Crystal  Space group  System  expt.  Method  Result
InGa2Al2As5  Cm  +1% biaxial strain in the (001) plane  -  HSE06@PBE  calculated E_gap 1.41 eV
VNb₂MoSi₈  P4/mmm, No. 123  -  -  LDA  ΔH_f -0.53 eV per atom
La₂NiZnSe₆  R3̄, No. 148  -  -  PET-OMAD-S (machine-learned potential)  mean atomic volume 21.8 Å³/atom
Pt3Pd3GeSi2  Amm2  -2.4% biaxial strain in the (001) plane  -  PET-OMat-S (machine-learned potential)  mean atomic volume 15.1 Å³/atom
HfTa₂N₃  P3̄m1, No. 164  -  -  PBEsol  ΔH_f -1.38 eV per atom
Ru₃Ir  Pmm2, No. 25  -  -  PBEsol  mean atomic volume 13.5 Å³/atom
Cu₂CoZr₂F₁₄  C2/m, No. 12  -  -  PBE+U  ΔH_f -3.10 eV per atom
ordered Ga₀.₂Al₀.₈N  R3m, No. 160  -  -  PBE  calculated minimum direct band gap 3.021 eV
BaClBr  P4/nmm, No. 129  -  -  MACE-MPA-0 (machine-learned potential)  mean atomic volume 34.0 Å³/atom
ordered Mg₀.₂Zn₀.₈Se₀.₆Te₀.₄  R3m, No. 160  -  -  PBEsol  m_e* 0.11 mₑ
Si4GeC3  P-43m  -1% biaxial strain in the (001) plane  -  PET-MAD-S 1.6 (machine-learned potential)  mean atomic volume 12.4 Å³/atom
MgS  P6₃mc, No. 186  P = 4.5 GPa  MgS (Fm-3m) at ambient pressure: volume = 17.61 Å³/atom (diffraction)  PBEsol  mean atomic volume 21.1 Å³/atom